PdPtSi2 [P21/m], on the lattice of PdNiSi2 by TPSS → density of electronic states g(E) within roughly 0.2 eV on either side of the Fermi level 0.262 states/eV per atom
ordered CoGe<sub>0.5</sub>Si<sub>0.5</sub> [P4/mmm, No. 123], at a pressure of 8 GPa by PBE → net magnetic moment μ 0.2 Bohr magnetons per atom
Sr<sub>2</sub>ZrPbO<sub>6</sub> [P4/mmm, No. 123] by SevenNet-l3i5 (machine-learned potential) → average volume per atom 15 Å³ per atom
ordered Ge<sub>0.25</sub>Si<sub>0.75</sub> [Fmm2, No. 42], -1.5% strain applied along the [001] axis by SevenNet-l3i5 (machine-learned potential) → lowest zone-center optical phonon frequency (negative if imaginary) 152.0 1/cm
HfTiSe<sub>2</sub>Te<sub>2</sub> [P2/m, No. 10] by r2SCAN → ρ 6.384 g/cm³, average nearest-neighbour interatomic distance 2.673 angstrom, lattice parameter a 6.542 angstrom, unit-cell parameter b 3.761 angstrom, c 6.766 angstrom, ∠(a, c) of the conventional cell 92.47 °
HfTaAl<sub>3</sub>C<sub>4</sub> [P-6m2, No. 187], +1.6% strain applied along the [1-100] axis by SevenNet-l3i5 (machine-learned potential) → E<sub>strain</sub> 2.374 meV/atom, σ<sub>uniaxial</sub> (tensile > 0) 4.164 GPa
Ca<sub>2</sub>Bi<sub>2</sub>Te<sub>5</sub> [P-3m1, No. 164] by r²SCAN+rVV10 → density of electronic states g(E) within roughly 0.2 eV on either side of the Fermi level 0.646 states/eV per atom
ordered Ge<sub>0.9</sub>Si<sub>0.1</sub> [I-4m2, No. 119], +2.4% isotropic strain within the (001) plane by PET-OMat-S (machine-learned potential) → E<sub>strain</sub> 8.859 meV/atom, average in-plane stress (tensile positive) 2.413 GPa
Ruddlesden–Popper Sr<sub>2</sub>FeO<sub>3</sub>F by MACE-MPA-0 (machine-learned potential) → average volume per atom 15 Å³ per atom; vs experimental value: volume = 14.05 Å³/atom (293 K, diffraction)
Co2TiAl4 [Cm], -2.25% uniaxial strain along [001] by PBEsol → theoretical energy gap 0.0 eV
CaAl<sub>2</sub>HfO<sub>6</sub> [Imm2, No. 44], +1.2% strain applied along the [100] axis by HSE06@PBE → theoretical energy gap 6.1 eV
chalcopyrite MgSiN<sub>2</sub> by r²SCAN+D4 → theoretical E<sub>g</sub> (direct) 4.274 eV; vs experimental value: MgSiN2 (Pna21): smallest direct gap = 6.35 eV (film, optical transmittance)
L12 Pd<sub>3</sub>Fe, under biaxial strain of +2.4% in the (001) plane, other dimensions fixed by PW91 → net magnetic moment μ 1.1 Bohr magnetons per atom; vs experimental value: unstrained Pd3Fe (Pm-3m): saturation moment per atom = 1.09 μB (experimental moment per formula unit)
Cu<sub>2</sub>ZnSiO<sub>4</sub> [P-3m1, No. 164] by PBEsol → density of electronic states g(E) within roughly 0.2 eV on either side of the Fermi level 0.321 states/eV per atom, spin polarisation in the vicinity of the Fermi level -18.86 %, highest spin moment of any atom 0.081 μ_B
CdSiAs<sub>2</sub> [Aem2, No. 39] by PET-OMAD-S (machine-learned potential) → lowest zone-center optical phonon frequency (negative if imaginary) 32.07 1/cm
GeSb<sub>2</sub>Se<sub>4</sub> [R-3m, No. 166] by PBEsol (remark: doubtful) → density of electronic states g(E) within roughly 0.2 eV on either side of the Fermi level 0.340 states/eV per atom
Pb3HfNb2O9 [Cmmm], -3% biaxial strain in the (001) plane by PBEsol → average volume per atom 13 Å³ per atom
K3Bi [Fm-3m], at 2 GPa by PBE → average volume per atom 36 Å³ per atom; vs experimental value: K3Bi (P63/mmc) at ambient pressure: volume = 45.17 Å³/atom (diffraction)
MoCoCu<sub>2</sub> [Amm2, No. 38] by PBE → net magnetic moment μ 0.1 Bohr magnetons per atom
HfWO<sub>5</sub> [Pmn2<sub>1</sub>, No. 31], -1% strain applied along the [001] axis by revTPSS → theoretical energy gap 1.0 eV
InGa<sub>3</sub>P<sub>3</sub>Sb [Pmm2, No. 25] by GFN1-xTB (tight binding) → average volume per atom 24 Å³ per atom
CaF2-type NiSi<sub>2</sub>, -3% axial strain along [110] at fixed cross-section by r2SCAN → theoretical energy gap 0.0 eV
LaMn<sub>4</sub>Al<sub>8</sub> [I4/mmm, No. 139] by MACE-MPA-0 (machine-learned potential) → average volume per atom 16 Å³ per atom
Be<sub>7</sub>HgSe<sub>6</sub>Te<sub>2</sub> [Amm2, No. 38] by PET-OMAD-S (machine-learned potential) → bulk modulus K 67 GPa
Ba2HfZrP4 [P4mm], +1% biaxial strain in the (001) plane by PBEsol → strain perpendicular to the (001) plane -0.586 %
Sr<sub>3</sub>ZrHfTiO<sub>9</sub> [Amm2, No. 38], at a pressure of 10 GPa by LDA → m<sub>h</sub>* (harmonic average over directions) 1.312 m₀
ordered VSi<sub>0.5</sub>Ge<sub>1.5</sub> [Amm2, No. 38] by PBE → ρ 6.688 g/cm³, average nearest-neighbour interatomic distance 2.634 angstrom, lattice parameter a 4.598 angstrom, unit-cell parameter b 4.601 angstrom, c 8.167 angstrom, ⟨d<sub>NN</sub>⟩ (V site, 10-fold coordination) 2.674 angstrom
Mg<sub>3</sub>InAlO<sub>6</sub> [R3m, No. 160] by revPBE → conduction-band effective mass 0.37 m₀
BiAlO3 [R3m], at 5 GPa by PBE → m<sub>h</sub>* (harmonic average over directions) 1.422 m₀
ordered Ge<sub>0.125</sub>Si<sub>0.875</sub>C [P3m1, No. 156], +1.5% strain applied along the [0001] axis by GFN1-xTB (tight binding) → m<sub>h</sub>* (harmonic average over directions) 0.967 m₀, E<sub>strain</sub> 3.215 meV/atom, σ<sub>uniaxial</sub> (tensile > 0) 6.033 GPa
wurtzite BeS by PBEsol → lowest zone-center optical phonon frequency (negative if imaginary) 156.7 1/cm, orientationally averaged electronic relative permittivity ε<sub>r</sub>,∞ 5.407
PtNiGeSi [P21], -1.5% uniaxial strain along [100] by PBE → lattice parameter a 4.872 angstrom, unit-cell parameter b 4.623 angstrom, c 5.201 angstrom, ρ 10.21 g/cm³, average nearest-neighbour interatomic distance 2.422 angstrom, shortest center-to-vertex distance in the Ni coordination polyhedron 2.407 angstrom